Computed values

Ga3BNSb3 (space group Cm) / MACE-MPA-0 (machine-learned potential) (remark: doubtful: it relaxed to a cell whose proportions differ from the given one's by over 8%) / cell volume per atom: 23 Å³/atom
Re3Si4 (space group I4/mmm) / HSE06 / cell volume per atom: 13 Å³/atom
La3ScS6 (space group P3m1) / vdW-DF3-opt2 / cell volume per atom: 25 Å³/atom
hexagonal close-packed Rh / r²SCAN+rVV10 / cell volume per atom: 14 Å³/atom [experiment: Rh (Fm-3m): volume 13.75 Å³/atom (diffraction)]
K4Pd2S3O3 (space group Cm) / r2SCAN / cell volume per atom: 19 Å³/atom
SrYNO (space group P4/mmm) / PBEsol / cell volume per atom: 15 Å³/atom
LaZrCo2 (space group P4/mmm) / HSE12s / cell volume per atom: 19 Å³/atom
CuCdHgAs2O8 (space group P1) / SevenNet-l3i5 (machine-learned potential) / cell volume per atom: 15 Å³/atom
Ba2LuBiO6 (space group Fm-3m) / BLYP+D3 / cell volume per atom: 17 Å³/atom
CsRbGeBr3Cl (space group I4mm) / HSE06 / cell volume per atom: 38 Å³/atom
InAlAsSb (space group P-4m2) / PBEsol / cell volume per atom: 28 Å³/atom
D022 TaPd3 (space group I4/mmm), -1.5% equibiaxial strain in (001) / TM / cell volume per atom: 15 Å³/atom [experiment: unstrained TaPd3 (I4/mmm): volume 15.01 Å³/atom (diffraction)]
CuZr2 (space group C2/m) / PBEsol / cell volume per atom: 19 Å³/atom [experiment: CuZr2 (I4/mmm): volume 19.33 Å³/atom (diffraction)]
InAl4P5 (space group Cm) / r²SCAN+SOC / cell volume per atom: 21 Å³/atom
AgSrAs (space group P4/nmm) / r2SCAN / cell volume per atom: 25 Å³/atom [experiment: AgSrAs (P63/mmc): volume 24.55 Å³/atom (diffraction)]
Al5P4As (space group Imm2) / PET-OMat-S+D3(BJ) (machine-learned potential) / cell volume per atom: 21 Å³/atom
PdAu2Sn4 (space group R-3m), +3% [0001] uniaxial strain / PBEsol / cell volume per atom: 23 Å³/atom
V2W (space group Fmmm) / HSE06 / cell volume per atom: 14 Å³/atom
Ca2SnO4 (space group Pbam), at 9 GPa / PBEsol / cell volume per atom: 12 Å³/atom [experiment: Ca2SnO4 (Pbam) at ambient pressure: volume 13.02 Å³/atom (diffraction)]
PtInSn (space group F-43m) / r2SCAN / cell volume per atom: 22 Å³/atom
CaBiAsO6 (space group P312), +0.5% biaxial strain in the (11-20) plane / MACE-MPA-0+D3(BJ) (machine-learned potential) / cell volume per atom: 13 Å³/atom
YScN2 (space group C2/m) / SevenNet-0 (machine-learned potential) / cell volume per atom: 13 Å³/atom
La2AuZnAg2 (space group Cm) / HSE06 / cell volume per atom: 24 Å³/atom
LaAg2 (space group I4/mmm) / r2SCAN / cell volume per atom: 24 Å³/atom
thortveitite-type Co2As2O7, at 15 GPa / HSE06 (remark: doubtful: the cells may be in different spin or electronic states, so their differences needn't come from the stated change) / cell volume per atom: 11 Å³/atom [experiment: Co2As2O7 (P-1) at ambient pressure: volume 11.81 Å³/atom (295 K, diffraction)]
Ba2SrBr6 (space group P-62m) / vdW-DF3-opt1 / cell volume per atom: 31 Å³/atom
Zn2Sn3O8 (space group C2/m) / r2SCAN / cell volume per atom: 12 Å³/atom
BiRhI6 (space group C2), -2.25% [100] uniaxial strain / r²SCAN+D3(BJ) / cell volume per atom: 38 Å³/atom
MgFe2O3 (space group Immm) / r2SCAN / cell volume per atom: 10 Å³/atom
SrCu2O3 (space group Pmmn), -1.5% uniaxial strain along [001] / MACE-MPA-0 (machine-learned potential) / cell volume per atom: 13 Å³/atom
Au2N2C2SO (space group Pm), +3% equibiaxial strain in (001) / HSE06+D3 / cell volume per atom: 20 Å³/atom
tetragonal zircon BiVO4, +4.5% [001] uniaxial strain / revTPSS / cell volume per atom: 15 Å³/atom [experiment: unstrained BiVO4 (I41/amd): volume 14.63 Å³/atom (diffraction)]